DFT results

N7 Ti6 Zr1 [C2/m], +0.75% (001) biaxial strain / GFN1-xTB (tight binding) / strain energy E<sub>s</sub>: 1.751 meV atom⁻¹ / mean biaxial stress (tension positive): 2.990 GPa
S4 Sn1 V1 [P-3m1] / PBE+D3(BJ) / density: 4.214 g/cm3 / average nearest-neighbor distance: 2.469 angstrom / cell parameter a: 3.476 angstrom / lattice constant c: 22.44 angstrom / avg. NN distance at the S site (3 neighbors): 2.470 angstrom
I1 Mg1 Sc1 Se2 [P2/m] / DFT (PBEsol) / average electron effective mass: 0.74 m0
TiWRu2 [Pmma], on the lattice of TiTaRu2 / DFT (r2SCAN) / DOS within ~0.2 eV of E<sub>F</sub>: 0.598 states/eV per atom
As2 La1 Pd2 [P4/mmm] / PET-OMat-S (machine-learned potential) / incompressibility: 91 GPa
Cd3 Ge2 Pt3 [Pmm2], keeping the Pt<sub>3</sub>Cd<sub>3</sub>In<sub>2</sub> lattice / SCAN (remark: doubtful) / DOS within ~0.2 eV of E<sub>F</sub>: 0.460 states/eV per atom
C1 Hf3 N2 [C2/m], -3% (001) biaxial strain / AM05 / DOS within ~0.4 eV of E<sub>F</sub>: 0.236 states/eV per atom / strain energy E<sub>s</sub>: 45.33 meV atom⁻¹ / mean biaxial stress (tension positive): -22.19 GPa
Ta3GeSn2 [P3m1] / DFT (PBE) / formation enthalpy: 0.41 eV atom⁻¹
Sn5MgO6 [P4mm], -0.8% biaxial strain in the (001) plane / r2SCAN+D3(BJ) / hole conductivity effective mass (directional harmonic mean): 1.252 m0 / strain energy E<sub>s</sub>: 1.518 meV atom⁻¹ / mean biaxial stress (tension positive): -1.597 GPa
fcc nickel, initial structure: Fmmm / DFT-LDA / net magnetic moment μ: 0.65 μ_B/atom [expt.: saturation moment per atom = 0.61 μB (fcc, 298 K)]
CoSn2 [I4/mcm], +3% biaxial strain in the (001) plane, other dimensions held / revPBE / DOS within ~0.2 eV of E<sub>F</sub>: 0.520 states/eV per atom
Al1 B2 N3 [Cmc2<sub>1</sub>], external pressure of 16 GPa / GLLB-SC / average electron effective mass: 0.87 m0
Ni5 Pt1 [Cmmm], ferromagnetic (100) sheets with alternating magnetization / DFT (PBE) (remark: doubtful: the run may have ended in a false, metastable or unconverged electronic or spin state) / density: 11.59 g/cm3 / average nearest-neighbor distance: 2.501 angstrom
Mo4 W1 [I4/mmm] / DFT-LDA / DOS within ~0.2 eV of E<sub>F</sub>: 0.953 states/eV per atom
1T-tin diselenide [P-3m1], external pressure of 2 GPa / PBE+D3(BJ) / volume change: -5.136 %
GeSi3 [C2], -4.5% biaxial strain in the (001) plane, other dimensions held / DFT (PBEsol) (remark: without LO-TO splitting) / highest Γ-point phonon frequency: 573 1/cm [expt.: Si0.75Ge0.25 (diamond-type random alloy, Fd-3m): highest zone-centre phonon = 502 cm⁻¹ (film, 300 K, Raman scattering)]
Sn2SiGe3 [P3m1], -1% biaxial strain in the (0001) plane / DFT (PBEsol) / DOS within ~0.2 eV of E<sub>F</sub>: 0.059 states/eV per atom / strain energy E<sub>s</sub>: 2.435 meV atom⁻¹ / mean biaxial stress (tension positive): -1.400 GPa
Ag4 Al5 Cu1 [P-6m2], external pressure of 3 GPa / DFT (PBEsol) / volume change: -2.533 %
SnSiGe2 [I-42d], +2% uniaxial strain along [001] / DFT (r2SCAN) (remark: without LO-TO splitting) / highest Γ-point phonon frequency: 389 1/cm
C4 Hf1 Si3 [P3m1] / HSE06@PBE / calculated E<sub>g</sub>^dir: 2.151 eV
fluorite-type cobalt disilicide, -1% (111) biaxial strain / DFT (r2SCAN) (remark: doubtful) / strain energy E<sub>s</sub>: 2.940 meV atom⁻¹
S1 Se1 Zn2 [R-3m] / PBE+D3(BJ) / DOS within ~0.2 eV of E<sub>F</sub>: 0.208 states/eV per atom / mean carrier speed at the Fermi energy: 3.974 10⁵ m/s
KLuS<sub>2</sub> (potassium lutetium sulfide) [R-3m], -1.5% (10-10) biaxial strain / DFT (PBEsol) / frequency of the lowest Γ-point optical mode (negative values denote imaginary frequencies): 105.7 1/cm / average electronic part of the relative permittivity: 5.226 / static refractive index n(0) averaged over directions: 2.286
tetragonal zirconium oxysulfide, +2% (001) biaxial strain / DFT-LDA / frequency of the lowest Γ-point optical mode (negative values denote imaginary frequencies): 170.0 1/cm